[BLYP] Ag2MoO4 [Fd-3m]: total (electronic + ionic) dielectric constant = 15; vs experiment: static permittivity 8.1 (polycrystal, microwave permittivity)
[vdW-DF3-opt2] Ga₅Ba₄LiSe₁₂ [P-42₁c]: atomic volume = 28 Å³/atom; vs experiment: volume 27.35 Å³/atom (93 K, diffraction)